Computed values

DFT (PBE) predicts that monoclinic PdAu(0 0 1) [P2/m] (18.4 Å film) (remark: doubtful) has a DOS within ~0.2 eV of EF of 0.730 states/eV per atom. SCAN gives bcc indium a DOS within ~0.2 eV of EF of 0.448 states/eV per atom and a Fermi-surface average of vF of 15.70 10⁵ m/s. DFT (PBEsol) gives tetragonal TaWMo(1 0 0) [I4mm] (7.9 Å film) a DOS within ~0.2 eV of EF of 1.087 states/eV per atom. DFT (PBEsol) gives the (110) surface of Mo6C5 [C2/m] (13.2 Å film) a DOS within ~0.2 eV of EF of 0.439 states/eV per atom. DFT (PBE) predicts that trigonal FeNiTe2(11-20) [P-3m1] (7.8 Å film) (remark: doubtful) has a DOS within ~0.2 eV of EF of 0.868 states/eV per atom. DFT-LDA gives B27 titanium monosilicide a DOS within ~0.2 eV of EF of 0.315 states/eV per atom. DFT (PBE) gives rhombohedral CoNiSi4(11-20) [R-3m] (7.5 Å film) a DOS within ~0.2 eV of EF of 0.435 states/eV per atom. DFT (PBEsol) predicts that delta1-molybdenum mononitride(11-20) (10.0 Å film) has a DOS within ~0.2 eV of EF of 0.548 states/eV per atom. WC gives L12 Zr3Al a DOS within ~0.2 eV of EF of 0.754 states/eV per atom. DFT (PBEsol) gives a (010) film of FeCoB2 (about 8 Å thick (on the ordered crystal's own axes), with Mn for the outermost Fe) a DOS within ~0.2 eV of EF of 0.693 states/eV per atom, an electron spin polarization in an energy window around EF of -18.62 % and a maximum site-projected spin moment of 2.748 μ_B. r2SCAN meta-GGA gives a (001) film of Mg2Ag (about 10 Å thick, with Cd for the outermost Mg) (remark: doubtful) a DOS within ~0.2 eV of EF of 0.326 states/eV per atom. DFT (PBE) predicts that TiW2 [Fmmm] has a DOS within ~0.2 eV of EF of 0.976 states/eV per atom and a Fermi-surface average of vF of 4.618 10⁵ m/s. revPBE predicts that the (111) surface of Cu [Fm-3m] (4.2 Å film) has a DOS within ~0.2 eV of EF of 0.354 states/eV per atom. DFT (PBE) gives the (10-10) surface of NiFe [R-3m] (5.7 Å film) a DOS within ~0.2 eV of EF of 1.130 states/eV per atom, an electron spin polarization in an energy window around EF of -71.71 % and a maximum site-projected spin moment of 2.855 μ_B. DFT (PBE) predicts that Hf2TiMoC4 [C2/m] has a DOS within ~0.2 eV of EF of 0.340 states/eV per atom. DFT (PBE) gives tetragonal LiCaMg2(1 1 0) [P4/mmm] (5.1 Å film) (remark: doubtful) a DOS within ~0.2 eV of EF of 0.933 states/eV per atom. r2SCAN meta-GGA predicts that orthorhombic IrSn4(1 1 0) [Ccce] (11.3 Å film) has a DOS within ~0.2 eV of EF of 0.356 states/eV per atom. As measured, Co (cubic close-packed (fcc), nanocrystalline, Fm-3m) has an ordered moment of 1.8 μB (film, 21.6 nm, for Co, 300 K, SQUID magnetometry). r2SCAN meta-GGA gives beta-cobalt a DOS within ~0.2 eV of EF of 0.695 states/eV per atom, a Fermi-surface average of vF of 5.239 10⁵ m/s, an electron spin polarization in an energy window around EF of -64.65 % and a maximum site-projected spin moment of 1.916 μ_B. DFT (PBEsol) predicts that the (0001) surface of HfTi3 [P63/mmc] (9.3 Å film) has a DOS within ~0.2 eV of EF of 1.572 states/eV per atom. r2SCAN meta-GGA gives the (010) surface of AuCuSn8 [C222] (11.6 Å film) (remark: doubtful) a DOS within ~0.2 eV of EF of 0.457 states/eV per atom. vdW-DF-cx gives a (010) film of PtNiSi2 (about 11 Å thick (on the ordered crystal's own axes)) a DOS within ~0.2 eV of EF of 0.344 states/eV per atom. DFT-LDA predicts that a (110) film of Li2AgPb (about 9 Å thick, with Na for the outermost Pb) has a DOS within ~0.2 eV of EF of 0.389 states/eV per atom. r2SCAN meta-GGA predicts that a (1 1 1)-oriented surface of cubic tungsten (W) [Pm-3n] (6.9 Å film) has a DOS within ~0.2 eV of EF of 0.901 states/eV per atom. DFT (PBEsol) predicts that hexagonal MnCo(11-20) [P-6m2] (3.7 Å film) (remark: doubtful) has a DOS within ~0.2 eV of EF of 2.263 states/eV per atom. r2SCAN meta-GGA predicts that monoclinic Co2AgCu4 [C2/m] has a DOS within ~0.2 eV of EF of 0.539 states/eV per atom, an electron spin polarization in an energy window around EF of -52.48 % and a maximum site-projected spin moment of 1.963 μ_B. DFT (PBEsol) gives hcp Zn [P63/mmc] a DOS within ~0.2 eV of EF of 0.180 states/eV per atom and a Fermi-surface average of vF of 14.64 10⁵ m/s. DFT (PBE) gives 2H-silver a DOS within ~0.2 eV of EF of 0.287 states/eV per atom and a Fermi-surface average of vF of 13.07 10⁵ m/s. DFT (PBE) predicts that rock-salt indium nitride(1 1 0) [Fm-3m] (6.7 Å film) has a DOS within ~0.2 eV of EF of 0.203 states/eV per atom. PBEsol+D3(BJ) predicts that a sheet of rhombohedral InSbTe3 [R3m] (3 layers) (remark: doubtful) has a DOS within ~0.2 eV of EF of 0.148 states/eV per atom. DFT (PBE) predicts that the (100) surface of MnP-type PtGe [Pnma] (5.7 Å film) has a DOS within ~0.2 eV of EF of 0.602 states/eV per atom. r2SCAN meta-GGA gives monoclinic ZrTaN2 [C2/m] a DOS within ~0.2 eV of EF of 0.305 states/eV per atom. r2SCAN meta-GGA predicts that orthorhombic CoAgSn2 [Pmn2_1] has a DOS within ~0.2 eV of EF of 0.391 states/eV per atom.